Computed values

compound, space group, system, theory, remark, calculated band gap by G0W0 [eV], lab value
orthorhombic MgSiN2, Pna21, -, G0W0 from r2SCAN, -, 6.28, "band gap = 5.6 eV (wurtzite-type superstructure, orthorhombic, powder, X-ray absorption and emission spectroscopy)"
potassium zinc selenide (K₂Zn₂₁Se₂₂), "P4̄m2, No. 115", -, G0W0 from r2SCAN, -, 2.74, -
TlSmMo2O8, Pbcn, -, G0W0 from r2SCAN, 4f levels left out, 5.26, -
Cd1 Mg1 P2 S6, "C2, No. 5", -, G0W0 from r2SCAN, -, 4.00, -
cesium tin phosphide (CsSnP₃), "R3̄m, No. 166", -, G0W0 from r2SCAN, -, 2.20, -
Al4 F30 In4 Mg1 Ni1, "P1̄, No. 2", -, G0W0 from r2SCAN, -, 5.48, -
strontium tantalum nitride (SrTa₂N₄), "Cmcm, No. 63", -, G0W0 from r2SCAN, -, 1.02, -
Bi2 F4 S1, "P3̄m1, No. 164", -, G0W0 from r2SCAN, -, 3.36, -
B8 Hf3 O24 Si1 Sr4, "P1̄, No. 2", -, G0W0 from r2SCAN, -, 8.34, -
lithium bismuth tantalum oxide (Li₂BiTaO₆), "Pc, No. 7", -, G0W0 from r2SCAN, -, 2.86, -
rubidium tantalum niobium oxide (RbTaNb₂O₈), "Cmc2₁, No. 36", -, G0W0 from r2SCAN, -, 4.84, -
S1 Se3 Si2, "I2₁2₁2₁, No. 24", -, G0W0 from r2SCAN, -, 2.87, -
orthorhombic YF₃, "Pnma, No. 62", -, G0W0 from r2SCAN, -, 12.33, -
As4 Ho3 O16 Tl1, "Pmmn, No. 59", -, G0W0 from r2SCAN, 4f levels left out, 4.92, -
lead titanium oxide (Pb₂TiO₄), "P4₂/mbc, No. 135", against: water, G0W0 from r2SCAN, -, 2.94, -
Li5Nb4SbF30, P3, -, G0W0 from r2SCAN, -, 9.85, -